As measured, TiSr2O3F2 (P4/nmm) has a band gap of 3.36 eV (powder, 295 K, diffuse reflectance). Within PBEsol0, TiSr2O3F2 in P4/nmm, no. 129 is found to have a calculated E_g of 4.63 eV.
Within PBE0, MoPt2Se5Te in Cm (+0.75% uniaxial strain along [010]) is found to have a calculated E_g of 1.01 eV.
Bi3InTe6 in R3m was studied in HSE06+D3(BJ), where its calculated E_g equals 0.50 eV.
HfSSe in C2/m was studied in r2SCAN+rVV10, where its calculated E_g equals 0.96 eV.
Within rVV10, Au8Fe3 in C2/m, no. 12 (moments aligned ferromagnetically) is found to have a calculated E_g of 0.00 eV.
ZrRbBr3 in P6_3/mmc, no. 194 (with the lattice vectors of RbTiBr3) was studied in M06-SX, where its calculated E_g equals 0.00 eV.
CdPbAs2 in I-42d (on the lattice of CdGeAs2) was studied in AM05, where its calculated E_g equals 0.00 eV.
Fe2SrO6 in P6_3/mcm, no. 193 (with the lattice vectors of SrRu2O6) was studied in r2SCANh, where its calculated E_g equals 1.24 eV.
Within HSE06, CoFe4Se8 in C2/m, no. 12 is found to have a calculated E_g of 0.00 eV.
Ga3Au4La in P4/mmm, no. 123 was studied in HISS, where its calculated E_g equals 0.00 eV.
Measurements on C8H6Cl2N2 (Pca21) find an optical gap of 3.8 eV (single crystal, along b, 294 K, polarized transmittance). C8H6Cl2N2 in Pca21 was studied in rVV10, where its calculated E_g equals 2.99 eV.
ScAgLi2 in Fm-3m (on the lattice of ScAgZn2) was studied in r2SCAN, where its calculated E_g equals 0.00 eV.
Experimentally, Nb2SrO6 (P21/c) has a band gap of 4.18 eV (powder, UV-vis diffuse reflectance absorption edge). Nb2SrO6 in Pmma, no. 51 was studied in AM05, where its calculated E_g equals 2.15 eV.
Ga5Sb3Se3 in Pmm2, no. 25 was studied in r2SCAN, where its calculated E_g equals 0.42 eV.
CO2 in Pnma, no. 62 was studied in DD-RSH-CAM, where its calculated E_g equals 12.35 eV.
C6Al2Cl10N2S4 in P-1, no. 2 (at p = 4.5 GPa) was studied in r2SCAN+D3(BJ), where its calculated E_g equals 1.01 eV.
Within PBEsol, RhV in Pmma, no. 51 (with the lattice vectors of TaRh) is found to have a calculated E_g of 0.00 eV.
Within r2SCAN, Al4PAsSb2 in Cm, no. 8 (+1.5% axial strain in the [001] direction) is found to have a calculated E_g of 1.17 eV.
Within r2SCAN, Cu2Rb2STe in Amm2, no. 38 (+3% axial strain along [010] at fixed cross-section) is found to have a calculated E_g of 1.67 eV.
Within PBEsol, GaAlK2Se4 in C2, no. 5 (C2 ordered phase, 33% dissimilar pairs) is found to have a calculated E_g of 2.49 eV.
When Ru2SrO6 (P-31m) is measured, the band gap is 0.4 eV (single crystal, 10 K, Ru L3 RIXS). Ru2SrO6 in P-31m, no. 162 was studied in vdW-DF-cx, where its calculated E_g equals 0.00 eV.
Ti5GeSi2 in I4/mcm, no. 140 was studied in r2SCAN, where its calculated E_g equals 0.00 eV.
Cu2LuLaO6 in R32, no. 155 (at p = 12 GPa) was studied in PBEsol, where its calculated E_g equals 0.00 eV.
Within GW (G0W0@HSE06), Ti2SnPtS8 in P3m1 is found to have a calculated E_g of 1.09 eV.